compound & symmetry & case & functional & remark & top optical phonon [cm⁻¹] & experiment \\
\hline
C1 Cl1 N1 & Pmmn & at 6 gigapascals & rVV10 & without LO-TO splitting & 2238 & C1 Cl1 N1 (Pmmn) at ambient pressure: highest zone-centre phonon = 2210 cm⁻¹ (polycrystal, 78 K, Raman) \\